DFT (r2SCAN) predicts that Pd$_2$Si$_5$GeP$_4$ (space group P1) has a formation energy from the elements of -0.3 eV per atom.
PET-OMat-S+D3(BJ) (machine-learned potential) predicts that Bi$_6$SeS$_5$Te$_3$ (space group Cm) has a formation energy from the elements of -0.3 eV per atom.
mBEEF gives ScZr$_5$Rh$_6$ (space group Cmmm) (remark: doubtful: it includes the strain energy of another functional's geometry) a formation energy from the elements of -0.9 eV per atom.
DFT (r2SCAN) predicts that Ti$_2$Ru$_4$PtAl$_3$ (space group R3m) has a formation energy from the elements of -1.0 eV per atom.
AM05 gives PdGeSe (space group Pca2$_1$) (remark: doubtful: it includes the strain energy of another functional's geometry) a formation energy from the elements of -0.4 eV per atom.
SevenNet-l3i5 (machine-learned potential) gives Nb$_5$W$_4$ (space group I4/mmm) a formation energy from the elements of -0.1 eV per atom.
PET-OMat-S (machine-learned potential) predicts that La3Pt2NiSn3 (space group P-62m) has a formation energy from the elements of -1.0 eV per atom.
DFT-PBEsol predicts that In4PAsBi2 (space group Amm2) has a formation energy from the elements of 0.0 eV per atom.
DFT (r2SCAN) predicts that V$_7$Si (space group I4/mmm) has a formation energy from the elements of -0.2 eV per atom.
DFT (r2SCAN) predicts that InGeGaTe$_3$ (space group P3m1) (remark: doubtful: it includes the strain energy of another functional's geometry) has a formation energy from the elements of -0.2 eV per atom.
DFT (r2SCAN) predicts that GaSn$_2$Bi (space group I$\bar{4}$2d) (remark: doubtful: it includes the strain energy of another functional's geometry) has a formation energy from the elements of 0.0 eV per atom.
DFT (r2SCAN) gives Sc$_2$InN$_3$ (space group P4/nmm) a formation energy from the elements of -1.4 eV per atom.
DFT-PBEsol gives ScPtAl (space group Pnma) a formation energy from the elements of -1.1 eV per atom.
rSCAN gives VMoSi$_4$ (space group Cmme) (remark: doubtful: it includes the strain energy of another functional's geometry) a formation energy from the elements of -0.4 eV per atom.
DFT (r2SCAN) predicts that TiTa$_4$W$_5$ (space group P4/mmm) has a formation energy from the elements of 0.0 eV per atom.
DFT (r2SCAN) predicts that WSSe (space group Pnma) (remark: doubtful: it includes the strain energy of another functional's geometry) has a formation energy from the elements of -0.8 eV per atom.
r²SCAN+D3(BJ) predicts that TaNb$_2$WS$_8$ (space group Imm2) has a formation energy from the elements of -1.2 eV per atom.
hybrid DFT (HSE06) predicts that Ba8Ir4Al3Ga (space group R3m) has a formation energy from the elements of -0.4 eV per atom.
hybrid DFT (HSE06) predicts that Ti$_2$HfIr$_2$CoAlGa (space group I2$_1$2$_1$2$_1$) has a formation energy from the elements of -0.7 eV per atom.
DFT-PBEsol predicts that Ge5Si3C2 (space group Imm2) has a formation energy from the elements of 0.4 eV per atom.
In the lab, Cu2SnS3 (Cc) shows a formation enthalpy of -264 kJ/mol, or -0.456 eV per atom (from its formation enthalpy from sulphides). mBEEF predicts that Cu2SnS3 (space group Fdd2) (remark: doubtful: it includes the strain energy of another functional's geometry) has a formation energy from the elements of -0.3 eV per atom.
AM05 predicts that PbGeGa$_2$F$_{10}$ (space group C2) (remark: doubtful: it includes the strain energy of another functional's geometry) has a formation energy from the elements of -2.5 eV per atom.
DFT-PBEsol gives Ni$_{18}$Al$_4$GaSi (space group I4/mmm) a formation energy from the elements of -0.4 eV per atom.
DFT (r2SCAN) gives CoI$_3$ (space group R$\bar{3}$) (remark: doubtful: it includes the strain energy of another functional's geometry) a formation energy from the elements of -0.4 eV per atom.
As measured, SiSe2 (phase not stated) has a formation enthalpy of -177.6 kJ/mol, or -0.6136 eV/atom (single crystal, 298.15 K, fluorine combustion calorimetry). r²SCAN+rVV10+SOC predicts that silicon(IV) selenide (space group P2$_1$/c) has a formation energy from the elements of -0.5 eV per atom.
DFT-PBEsol predicts that Ba4Ru4AsP3 (space group I4mm) has a formation energy from the elements of -0.9 eV per atom.
DFT (LDA) predicts that VNi5 (space group C2/m) (remark: doubtful: it includes the strain energy of another functional's geometry) has a formation energy from the elements of -0.2 eV per atom.
DFT (r2SCAN) predicts that Bi$_5$Se$_8$ (space group F$\bar{4}$3m) has a formation energy from the elements of -0.3 eV per atom.
MACE-MPA-0 (machine-learned potential) predicts that La2Mn5B4 (space group Fmmm) has a formation energy from the elements of -0.3 eV per atom.
DFT-PBEsol predicts that LaY$_2$PS$_2$ (space group P1) has a formation energy from the elements of -2.0 eV per atom.
PET-OMAD-S (machine-learned potential) gives SrMg$_2$Sn$_2$ (space group P4/nmm) a formation energy from the elements of -0.5 eV per atom.
mBEEF gives Sc$_6$IrO$_{12}$ (space group R$\bar{3}$) (remark: doubtful: it includes the strain energy of another functional's geometry) a formation energy from the elements of -3.2 eV per atom.